DFT results

orthorhombic Rb2AgAsSe4 (Fddd, #70) by HSE06 hybrid DFT → theoretical band gap 1.68 eV
Cs16Pb4Hf3O12 (P-43n) by HSE06 hybrid DFT → theoretical smallest valence-to-conduction band separation at the same k-point 2.33 eV, theoretical energy gap including spin-orbit interaction 2.05 eV, crystal density 5.66 g/cm3, energy relative to competing phases 70 meV per atom
orthorhombic Pd2Ga (Pnma, #62) by r2SCAN meta-GGA → V/N 14.6 Å3/atom [measured: volume = 14.43 Å³/atom (295 K, diffraction)]
LiMg4Pd4GeSb3 (Pmm2) by r2SCAN+rVV10 → intermediate-to-maximum principal plasma frequency ratio 0.58, flat-surface solar absorptance 51 %, T_vis (daylight, 10 nm thick film) 41 %, plasmonic FOM (−Re ε/Im ε) at 633 nm 0.00, reflectance at 633 nm 36 %, reflectance contrast between polarisations at 633 nm 4 points
TlIn4S5Br (Pmn21) by r2SCAN+rVV10 → mean refractive index change per unit pressure 25.49 10⁻³ per GPa, max. stress optical coefficient (SOC) 15.79 per TPa, maximum M2 (longitudinal acoustic mode) 77.73 10⁻¹⁵ s³/kg, highest value of the Brillouin figure n⁷p²/(ρv) 1162 10⁻⁹ m² s/kg
cubic Ti7MoN8 (Fm-3m, #225) by r2SCAN meta-GGA → V/N 9.5 Å3/atom
rhombohedral CuZnS2 (R3m, #160) by r2SCAN, for the best-conducting or the mean polarisation → lowest plasmon energy for the most conductive or the average polarisation 1.23 eV
rhombohedral ordered Ge0.5Si0.5As0.5P0.5 (R3m, #160) by r2SCAN+rVV10 → crystal density 3.84 g/cm3, atomisation energy per atom 3.92 eV/atom
tetragonal CoNi3Be5 (I4mm, #107) by r2SCAN meta-GGA → crystal density 6.06 g/cm3, energy relative to competing phases 12 meV per atom, atomisation energy per atom 4.57 eV/atom, density of states at the Fermi level 0.27 per eV per atom
orthorhombic Be2B2O5 (Imm2, #44), temperature: 300 by r2SCAN meta-GGA → lattice thermal conductivity along the most conductive direction at room temperature (BTE, r2SCAN) 144.42 W m-1 K-1, isotope-pure κph at room temperature, averaged over directions (BTE, r2SCAN) 82.33 W m-1 K-1, τ_4ph⁻¹/τ_tot⁻¹ for heat-carrying modes (r2SCAN-BTE, T = 300 K) 3.0 %, phonon mean free path at 50% cumulative lattice thermal conductivity at room temperature (BTE, r2SCAN) 71.2 nm, κ_lat along the a axis at room temperature from the phonon Boltzmann equation in r2SCAN 46.08 W m-1 K-1, b-axis lattice thermal conductivity at room temperature from the Boltzmann transport equation with r2SCAN 144.42 W m-1 K-1
tetragonal HfNb14O33 (P-4m2, #115) by r2SCAN, for the best-conducting or the mean polarisation → lowest plasmon energy for the most conductive or the average polarisation 1.87 eV
tetragonal Nb3Cu (P4/nmm, #129) by r2SCAN meta-GGA → V/N 16.6 Å3/atom
monoclinic La2YTa2NbO12 (C2/c, #15) by HSEsol → theoretical band gap 5.35 eV
trigonal germanium oxide (GeO2) (P-3m1, #164) by r2SCAN+U → crystal density 5.06 g/cm3 [measured: GeO2 (amorphous): density = 3.63 g/cm³ (290 K)]
SnGeTeSe (P21/m) by HSE06 hybrid DFT → theoretical smallest valence-to-conduction band separation at the same k-point 0.85 eV
cubic TaCu3Po4 (P-43m, #215), temperature: 900, bands: hse06, carriers: electrons, doping: 19 by AMSET without the carriers' screening of phonons (r2SCAN's bands fitted to HSE06's, with spin-orbit coupling) → thermoelectric power from AMSET for 10¹⁹ electrons/cm³ at 900 K -542 uV/K, peak n-type thermoelectric power factor S²σ at 900 K from AMSET 42.9 μW/(cm K²), maximum n-type power factor along the best axis at 900 K (AMSET) 42.9 μW/(cm K²), AMSET peak σS² along the most favourable axis divided by σS² along the least favourable axis at equal n-type doping and 900 K 1.0, peak n-type ZT at 900 K with an assumed lattice thermal conductivity 2.23
SrHg4Cd (P-6), (21-30) surface by r2SCAN meta-GGA → γ_surf 0.47 J/m²
orthorhombic CrRu (Pmma, #51) by r2SCAN meta-GGA → crystal density 9.61 g/cm3, energy relative to competing phases 133 meV per atom, atomisation energy per atom 4.76 eV/atom, density of states at the Fermi level 1.12 per eV per atom
monoclinic lithium nickelate (LiNiO2) (C2/m, #12) by r2SCAN+U → largest atomic magnetic moment 0.96 μB, magnetic polarization J 0.00 T, min(E_non-FM) − EFM -39 meV per magnetic atom
trigonal Ca9Sn3N2 (P-3m1, #164), (01-12) surface plane by r2SCAN meta-GGA → WF 2.48 eV
monoclinic FeCo6Si3 (P2_1/m, #11) by r2SCAN meta-GGA → formation enthalpy -0.29 eV/atom
orthorhombic ordered PbTe0.5S0.5 (Pmn2_1, #31), (121) surface plane by r2SCAN meta-GGA → γ_surf 0.26 J/m²
rhombohedral ordered Cs0.5K3.5Br (R-3m, #166), (10-17) surface plane by r2SCAN meta-GGA → γ_surf 0.11 J/m²
tetragonal InS4 (I-4, #82) by HSE06 hybrid DFT → formation enthalpy -0.13 eV/atom